First-principles data

| compound | symmetry | system | method | mean atomic volume [Å³ per atom] | measured |
|---|---|---|---|---|---|
| GeSi$_{3}$C$_{3}$Sn | Cm | biaxially strained by +1.5% in the (001) plane | DFT-r2SCAN | 14 | - |
| 2H-SiGe | - | - | DFT-PBE | 22 | - |
| body-centered tetragonal In | - | at 3 GPa | WC | 24 | In (I4/mmm) at ambient pressure: volume 26.14 Å³/atom (diffraction) |
| Ti$_{2}$Si | Fd$\bar{3}$m | - | PET-OMAD-S (machine-learned potential) | 17 | - |
| Mo$_{2}$TiWTe$_{8}$ | Pmm2 | uniaxial strain ∥ [100]: -0.75% | rev-vdW-DF2 | 25 | - |
| YRbCs$_{2}$Cl$_{6}$ | Fm$\bar{3}$m | - | PET-OMAD-S+D3(BJ) (machine-learned potential) | 35 | - |
| BiSbTe3 | C2 | - | DFT-PBEsol | 32 | - |
| ZrGeO$_{4}$ | I$\bar{4}$m2 | - | DFT (LDA) | 12 | ZrGeO4 (I41/a): volume 10.41 Å³/atom (diffraction) |
| YGe2SbTe5 | P3m1 | -0.75% biaxial strain in the (0001) plane | rev-vdW-DF2 | 30 | - |
| SiGe$_{5}$N$_{8}$ | Pm | - | DFT-PBE | 12 | - |
| Sn$_{2}$GeSi | Pmm2 | - | GFN1-xTB (tight binding) | 28 | - |
| BAl$_{2}$N$_{3}$ | Immm | - | DFT-PBE | 8 | - |
| GeSnO$_{4}$ | Cmmm | uniaxial strain ∥ [010]: +1.5% | DFT (LDA) | 11 | - |
| AlCuCl$_{4}$ | Cmmm | at 6 GPa | RPBE | 20 | AlCuCl4 (Pna21) at ambient pressure: volume 25.06 Å³/atom (293 K, diffraction) |
| PbCdSe$_{2}$ | R$\bar{3}$m | - | DFT-PBE | 27 | - |
| cuprite (Cu$_{2}$O) | - | uniaxial strain ∥ [111]: +1.5% | PBE+D3 | 13 | unstrained Cu2O (Pn-3m): volume 12.97 Å³/atom (diffraction) |
| Pd$_{2}$SrAs$_{2}$ | I4/mmm | - | DFT-PBEsol | 19 | - |
| LiSi$_{2}$ | P$\bar{3}$m1 | - | MACE-MPA-0 (machine-learned potential) | 19 | - |
| EuZrS2F2 | P4mm | - | SevenNet-0 (machine-learned potential) | 16 | - |
| SnTi$_{2}$Ba$_{3}$O$_{9}$ | Cmm2 | - | DFT-PBEsol | 13 | - |
| ZnMgO$_{2}$ | P4mm | uniaxial strain ∥ [001]: +1.5% | PET-OMAD-S (machine-learned potential) | 10 | - |
| ZnCu$_{7}$ | P2/m | biaxially strained by +1.6% in the (001) plane | DFT-PBE | 13 | - |
| ZrSiO$_{4}$ | Cmmm | - | r2SCAN+D3(BJ) | 10 | ZrSiO4 (I41/amd): volume 10.97 Å³/atom (diffraction) |
| TiRb$_{4}$Se$_{4}$ | P$\bar{4}$3m | - | DFT-r2SCAN | 36 | - |